## trigonal Fe$_3$CoPdMn (space group P3m1), at 10 GPa
HSE06 results
density of states within about 0.2 eV of the Fermi level: 0.452 states/eV per atom
spin polarisation near the Fermi level: -50.71 %
largest spin moment on one atom: 3.951 μB

## monoclinic YIn$_4$ (space group P2$_1$/m)
GGA-PBEsol results
density of states within about 0.2 eV of the Fermi level: 0.416 states/eV per atom

## V4AuAsO2 (space group P-6m2), on the lattice of Ti4AuAsO2
PBEsol+U results
density of states within about 0.2 eV of the Fermi level: 1.015 states/eV per atom

## YNi4Cd (space group F-43m), +1% biaxial strain in the (001) plane, other dimensions held
GGA-PBEsol results
density of states within about 0.2 eV of the Fermi level: 0.770 states/eV per atom
energy relative to the unstrained cell: 2.553 meV/atom
mean in-plane stress, positive in tension: 3.206 GPa

## tetragonal SrMnP (space group P4/nmm), at 3 GPa
LDA results
density of states within about 0.2 eV of the Fermi level: 0.757 states/eV per atom
spin polarisation near the Fermi level: -38.94 %
largest spin moment on one atom: 1.299 μB
magnetocrystalline anisotropy (positive for an easy axis): 0.094 meV/atom
magnetocrystalline anisotropy per volume (positive for an easy axis): 0.770 MJ/m³
orbital moment of the most magnetic element: 0.025 μB

## ScNiAl2 (space group Cmcm), +1.2% uniaxial strain along [100]
GGA-PBEsol results
density of states within about 0.2 eV of the Fermi level: 0.458 states/eV per atom
energy relative to the unstrained cell: 0.958 meV/atom
uniaxial stress, positive in tension: 1.660 GPa

## orthorhombic Hf$_3$TiN$_2$ (space group Amm2), -1% (001) biaxial strain
r²SCAN results
density of states within about 0.2 eV of the Fermi level: 0.407 states/eV per atom
energy relative to the unstrained cell: 4.528 meV/atom
mean in-plane stress, positive in tension: -4.973 GPa

## SrPdSn3 (space group I4mm)
WC results
density of states within about 0.2 eV of the Fermi level: 0.353 states/eV per atom

## tetragonal Ti$_2$Mn$_2$Co$_2$GaAl (space group P$\bar{4}$m2)
r²SCAN results
remark: doubtful
density of states within about 0.2 eV of the Fermi level: 0.859 states/eV per atom
spin polarisation near the Fermi level: -32.19 %
shear modulus (Hill average): 56.18 GPa
Young's modulus (Hill average): 146.5 GPa
elastic constant C11: 229.4 GPa
elastic constant C12: 31.87 GPa

## orthorhombic K$_2$BaIrO$_5$ (space group Immm), at 8 GPa
SCAN results
density of states within about 0.2 eV of the Fermi level: 0.559 states/eV per atom

## tetragonal Sc$_3$Pd$_2$Hg (space group P4/mmm)
vdW-DF-cx results
density of states within about 0.2 eV of the Fermi level: 0.757 states/eV per atom

## tetragonal Zr$_2$Ta$_3$NbN$_2$ (space group P4mm), +1.6% (001) biaxial strain
r2SCAN+SOC results
density of states within about 0.2 eV of the Fermi level: 0.611 states/eV per atom
energy relative to the unstrained cell: 7.416 meV/atom
mean in-plane stress, positive in tension: 4.690 GPa

## orthorhombic CuO (space group Cmce), +0.75% shear deformation between [010] and [100]
LDA results
density of states within about 0.2 eV of the Fermi level: 0.830 states/eV per atom

## trigonal Ga$_2$B$_2$N$_3$As (space group P3m1), at 6 GPa
LAK results
density of states within about 0.2 eV of the Fermi level: 0.219 states/eV per atom

## monoclinic Nb$_2$Mo$_5$ (space group C2/m), (001)-plane biaxial strain: +3%, cell clamped out of plane
r²SCAN results
density of states within about 0.2 eV of the Fermi level: 0.517 states/eV per atom
energy relative to the unstrained cell: 48.91 meV/atom
mean in-plane stress, positive in tension: 14.94 GPa

## hexagonal YNi$_2$Ge (space group P6$_3$/mmc)
SCAN+rVV10 results
density of states within about 0.2 eV of the Fermi level: 0.595 states/eV per atom

## cubic PdAgZnAl (space group F$\bar{4}$3m), in the unit cell of PdAgZnIn
HSE06 results
density of states within about 0.2 eV of the Fermi level: 0.256 states/eV per atom
mean Fermi velocity: 13.72 10⁵ m/s
shear modulus (Hill average): 22.08 GPa
Young's modulus (Hill average): 59.65 GPa
elastic constant C11: 79.90 GPa
elastic constant C12: 59.87 GPa

## tetragonal NiCuAl$_2$ (space group P4/mmm)
HSE06 results
density of states within about 0.2 eV of the Fermi level: 0.174 states/eV per atom
mean Fermi velocity: 12.95 10⁵ m/s

## tetragonal La$_2$Ni$_4$AlSi$_3$ (space group P$\bar{4}$m2)
PBEsol+SOC results
density of states within about 0.2 eV of the Fermi level: 0.720 states/eV per atom

## tetragonal PtAu$_4$Zn$_4$ (space group I4/mmm)
vdW-DF3-opt2 results
density of states within about 0.2 eV of the Fermi level: 0.341 states/eV per atom

## Ni5Cu2Au2 (space group Immm), +2% biaxial strain in the (001) plane
BEEF-vdW results
density of states within about 0.2 eV of the Fermi level: 1.308 states/eV per atom
spin polarisation near the Fermi level: -63.81 %
largest spin moment on one atom: 0.370 μB

## PtNi (space group Pmmn), +2% uniaxial strain along [001]
r²SCAN results
density of states within about 0.2 eV of the Fermi level: 1.149 states/eV per atom
mean Fermi velocity: 3.170 10⁵ m/s
spin polarisation near the Fermi level: -74.11 %
largest spin moment on one atom: 0.931 μB
energy relative to the unstrained cell: 2.394 meV/atom
uniaxial stress, positive in tension: 2.792 GPa
observed: unstrained Ni0.5Pt0.5 (alloy, Fm-3m): ordered moment 0.28 μB (for Ni, magnetic diffuse neutron scattering)

## CuZr (space group Pm-3m)
r²SCAN results
density of states within about 0.2 eV of the Fermi level: 1.388 states/eV per atom
mean Fermi velocity: 2.926 10⁵ m/s

## hexagonal Au$_2$Pb$_3$ (space group P6$_3$/mmc), +1% (0001) biaxial strain
vdW-DF results
density of states within about 0.2 eV of the Fermi level: 0.550 states/eV per atom
energy relative to the unstrained cell: 1.422 meV/atom
mean in-plane stress, positive in tension: 0.397 GPa

## Ir2NiCuAl4 (space group Amm2)
GGA-PBEsol results
density of states within about 0.2 eV of the Fermi level: 0.309 states/eV per atom
shear modulus (Hill average): 84.12 GPa
Young's modulus (Hill average): 220.7 GPa
Poisson's ratio (Hill average): 0.311
longitudinal speed of sound in a polycrystal: 5.577 km/s
transverse speed of sound in a polycrystal: 2.918 km/s

## rhombohedral HfInS$_2$ (space group R$\bar{3}$m)
r²SCAN results
density of states within about 0.2 eV of the Fermi level: 0.389 states/eV per atom
mean Fermi velocity: 6.280 10⁵ m/s
shear modulus (Hill average): 15.41 GPa
Young's modulus (Hill average): 40.80 GPa
elastic constant C11: 101.3 GPa
elastic constant C12: 33.17 GPa

## HfFeH (space group Pmma)
GGA-PBEsol results
density of states within about 0.2 eV of the Fermi level: 0.440 states/eV per atom
spin polarisation near the Fermi level: 34.37 %
largest spin moment on one atom: 1.106 μB
magnetocrystalline anisotropy (positive for an easy axis): -0.024 meV/atom
magnetocrystalline anisotropy per volume (positive for an easy axis): -0.349 MJ/m³
orbital moment of the most magnetic element: 0.039 μB

## tetragonal FeAlSn (space group I4mm), +0.75% (001) biaxial strain
LAK results
density of states within about 0.2 eV of the Fermi level: 0.517 states/eV per atom
mean Fermi velocity: 6.090 10⁵ m/s
spin polarisation near the Fermi level: -23.87 %
largest spin moment on one atom: 2.661 μB

## theta-Ni2Si (space group P63/mmc)
r²SCAN results
density of states within about 0.2 eV of the Fermi level: 0.549 states/eV per atom

## rhombohedral Pd$_3$Cu$_2$ (space group R$\bar{3}$m)
r²SCAN results
density of states within about 0.2 eV of the Fermi level: 0.834 states/eV per atom

## Fe5Si (space group P-3m1)
mBEEF results
density of states within about 0.2 eV of the Fermi level: 0.701 states/eV per atom
spin polarisation near the Fermi level: -43.45 %
largest spin moment on one atom: 2.623 μB

## tetragonal EuPtGe$_3$ (space group I4mm), in the unit cell of EuCoGe$_3$
GGA-PBEsol results
remark: doubtful: the average over energy may be far from the value at the Fermi level itself, and can even change the other way
density of states within about 0.2 eV of the Fermi level: 0.598 states/eV per atom
spin polarisation near the Fermi level: 52.72 %